According to PBE, W<sub>3</sub>Mo<sub>3</sub>B<sub>2</sub>P<sub>2</sub> (space group Amm2, No. 38) (biaxially strained by -1% in the (001) plane) has a N(E) within ~0.2 eV of E<sub>F</sub> of 0.545 states/eV per atom, an E<sub>strain</sub> of 3.476 meV atom⁻¹ and a direction-averaged in-plane stress σ<sub>ip</sub> (positive for tension) of -4.266 GPa.

According to PBE, stishovite (SiO2) (space group P42/mnm) (at 5 GPa) has a lowest zone-center optical phonon frequency (negative if imaginary) of 216.4 cm^-1.

At the PBEsol level, potassium fluorogermanate (K<sub>2</sub>GeF<sub>6</sub>) (space group P-3m1, No. 164) (uniaxial strain ∥ [0001]: -1.5%) shows an average volume per atom of 14.0 Å³/atom. Measurements on unstrained K2GeF6 (P-3m1) find a volume of 14.13 Å³/atom (diffraction).

According to Stillinger-Weber (force field), a sheet of WS2 (remark: without LO-TO splitting) has a maximum zone-center phonon frequency (no LO-TO splitting) of 486 cm^-1.